{"formula": "TiNbC2", "sg": "R-3m, No. 166", "xc": "r2SCAN", "density [g/cm3]": 6.39, "energy relative to competing phases [meV atom⁻¹]": 7, "cohesive energy per atom [eV/atom]": 7.42, "D(EF) [per eV per atom]": 0.30}
{"formula": "Ba3Sn5", "sg": "Cmcm", "xc": "r2SCAN", "calculated band-gap energy [eV]": 0.00}
{"formula": "SnP2S6", "sg": "R3", "xc": "a photodiode's simulation (drift-diffusion, with HSE06's gap and AMSET on r²SCAN's bands)", "photodiode f_3dB [GHz]": 2.90, "bandwidth-efficiency product (BEP) [GHz]": 2.90, "saturation photocurrent density [A/cm²]": 173.7, "QE at 355 nm [%]": 100}
{"formula": "Rh3CuZn4", "sg": "I4/mmm, No. 139", "xc": "r2SCAN", "magnetization M [μB/atom]": 0.00}
{"formula": "hexagonal YGaO3", "sg": "P63cm, No. 185", "xc": "r2SCAN", "calculated band-gap energy [eV]": 3.68}
{"formula": "AgSbTe2", "sg": "R-3m", "xc": "r2SCAN", "bulk modulus B0 [GPa]": 52, "experiment": "AgSbTe2 (rocksalt (B1), disordered Ag/Sb, Fm-3m): bulk modulus 45 GPa (powder, 300 K, high-pressure X-ray diffraction)"}
{"formula": "V2GeC", "sg": "P63/mmc, No. 194", "xc": "linear response in r²SCAN", "electron-phonon interaction constant λ": 0.48}
{"formula": "Ba7Cu5", "sg": "C2/m, No. 12", "xc": "r²SCAN with the coupling to phonons", "Sommerfeld coefficient γ (r2SCAN, SOC-corrected where applicable) [mJ/(mol K²)]": 32.28}
{"formula": "α-Ti3AlC2", "case": "(10-11)-oriented surface", "xc": "r²SCAN+rVV10", "E_surf [J/m2]": 2.57}
{"formula": "ZrMnSi2", "sg": "Immm", "xc": "r2SCAN", "density [g/cm3]": 5.67, "energy relative to competing phases [meV atom⁻¹]": 8, "cohesive energy per atom [eV/atom]": 5.21, "D(EF) [per eV per atom]": 0.36}
{"formula": "Cs2ZnBr4", "sg": "Pnma", "xc": "HSE06", "calculated band-gap energy [eV]": 5.12}
{"formula": "HfSnO4", "sg": "P2/c", "xc": "r2SCAN", "static relative permittivity": 16.1}
{"formula": "CuSn2Sb3", "sg": "Cc, No. 9", "xc": "r2SCAN", "atomic volume [A^3/atom]": 31.7}
{"formula": "V2B", "sg": "I4/m, No. 87", "case": "(110)-oriented surface", "xc": "r2SCAN", "E_surf [J/m2]": 3.69}
{"formula": "Mn5V4O12", "sg": "C2/c, No. 15", "xc": "r²SCAN+U", "magnetization M [μB/atom]": 0.14}
{"formula": "Zr2NiAs", "sg": "P21/m, No. 11", "xc": "r²SCAN+rVV10, with independent particles", "extinction coefficient k of the film at 193 nm": 2.21, "refractive index n of the film at 193 nm": 1.80}
{"formula": "CaBi2Se4", "sg": "R-3m", "xc": "ensemble Monte Carlo (on r²SCAN's valleys corrected by HSE06)", "(v_peak − vd(2E_peak))/v_peak for electrons [%]": 22, "peak drift velocity vp of electrons [10⁷ cm/s]": 0.70, "E-field to attain 90% of max. electron velocity [kV/cm]": 54, "longitudinal electron mobility (∥ E, Monte Carlo) [cm2/V·s]": 160, "field Ep at the maximum of the electron velocity-field characteristic [kV/cm]": 81, "average carrier energy for electrons under a 100 kV/cm applied field [eV]": 0.185}
{"formula": "HfTaB2", "sg": "Amm2, No. 38", "xc": "r2SCAN", "atomic volume [A^3/atom]": 12.0}
{"formula": "paraguanajuatite (Bi2Se3)", "case": "temperature: 300", "xc": "Boltzmann equation in the hybrid HSE06+D3", "orientationally averaged κph at T = 300 K from the BTE with HSE06 force constants [W/m·K]": 2.47, "phonon thermal conductivity κph in the direction where it is lowest, from the Boltzmann equation with HSE06 at 300 K [W/m·K]": 1.34, "κph anisotropy ratio (max/min, 300 K, HSE06-BTE)": 2.26, "phonon ⟨Γ/ω⟩ at 300 K (HSE06, BTE) [%]": 2.80, "ratio of coherences' conductivity κC to total lattice thermal conductivity at 300 K (Boltzmann equation, HSE06) [%]": 6.00, "experiment": "thermal conductivity 2.4 W/(m K) (tetradymite, 300 K)"}
{"formula": "PaMg2Rh3", "sg": "Cmmm, No. 65", "xc": "r2SCAN", "second-highest principal plasma energy divided by the highest": 0.80, "solar absorptivity of a planar surface [%]": 44, "visible light transmittance of a film 10 nm thick [%]": 22, "−ε1/ε2 at 633 nm": 0.00, "reflectance R at λ = 633 nm [%]": 56, "absolute reflectance anisotropy between polarizations at 633 nm [points]": 8}
{"formula": "Sr2SbCl", "sg": "R-3m", "case": "(10-17) surface", "xc": "r2SCAN", "E_surf [J/m2]": 0.35}
{"formula": "In3AsS3", "sg": "Cm", "xc": "HSEsol", "magnetization M [μB/atom]": 0.00}
{"formula": "Hf4N3", "sg": "R-3m", "xc": "phonons alone in r²SCAN, at 300 K", "electron λ_mfp (300 K, r2SCAN) [nm]": 4.8}
{"formula": "NaCdCl3", "sg": "Pnma", "xc": "the Wannier-Mott model (on r²SCAN's masses and permittivity)", "excitonic binding energy EB from the Mott–Wannier model [eV]": 0.600, "a_exc (Wannier-Mott) [angstrom]": 4.1}